Calculated properties

Compound, Space group, System, Functional, Remark, Result, measured
TeSe2, C2, -0.8% uniaxial strain along [010], optB86b-vdW, doubtful: it relaxed to a cell whose proportions differ from the given one's by over 8%, atomic volume 27.3 Å³/atom, -
cubic IrBiS, P213, -, PET-OMAD-S (machine-learned potential), without LO-TO splitting, ω_max(Γ) 336 cm-1, "highest zone-centre phonon = 328.8 cm⁻¹ (single crystal, 295 K, Raman)"
rhombohedral CdBe3Se3Te, R3m, -, DFT (PBEsol), -, orientationally averaged effective hole mass (harmonic average) 0.390 m0; modulus of rigidity (Hill average) 32.66 GPa; polycrystalline Young's modulus (Hill) 83.98 GPa; elastic stiffness c11 117.6 GPa; elastic stiffness c12 47.71 GPa, -
Ta2Ru2VN5, P-6m2, -, DFT (r2SCAN), -, electronic DOS in a window of about ±0.2 eV centered on the Fermi energy 0.616 states/eV per atom, -
hexagonal ordered Ge0.75Sn0.25C, P-6m2, -, hybrid DFT (HSE06), -, theoretical min. direct gap 1.540 eV, -
cubic ordered Si0.5Ge0.5, I213, -, PET-OMat-S (machine-learned potential), -, atomic volume 19.9 Å³/atom, -
rhombohedral ordered Sb0.5As0.5Bi3, R3m, -, hybrid DFT (HSE06), -, theoretical bandgap 0.00 eV, -
orthorhombic Ag4Si, Cmmm, in the Pd4Si lattice, DFT (r2SCAN), -, mean nearest-neighbour distance 2.442 Å; average distance from the Ag site to its 2 nearest neighbors 2.446 Å, -
monoclinic ordered Ga1.5Al0.5NP, Cm, "ε = +1.5% along [010], all other strain components zero", B1WC, -, theoretical min. direct gap 1.018 eV, -
tetragonal Mg2WRh3, P4/mmm, -, MACE-MPA-0 (machine-learned potential), without LO-TO splitting, ω_max(Γ) 261 cm-1, -
LiLaNCl, R3m, -, DFT (PBEsol), -, "lowest zone-center optical phonon frequency (negative if imaginary) 76.45 cm-1; orientationally averaged electronic relative permittivity εr,∞ 5.436; mean κ_lat (T = 300 K) 3.339 W/m·K; κL (⊥ c, 300 K) 4.166 W/m·K; c-axis component of the lattice thermal conductivity tensor at 300 K 1.686 W/m·K; Tr(κL)/3 at 300 K with zero isotopic mass variance 3.359 W/m·K", -
tetragonal ordered Zr2.5Ti0.5Sn, I4/mmm, -, hybrid DFT (HSE06), -, atomic volume 21.5 Å³/atom, -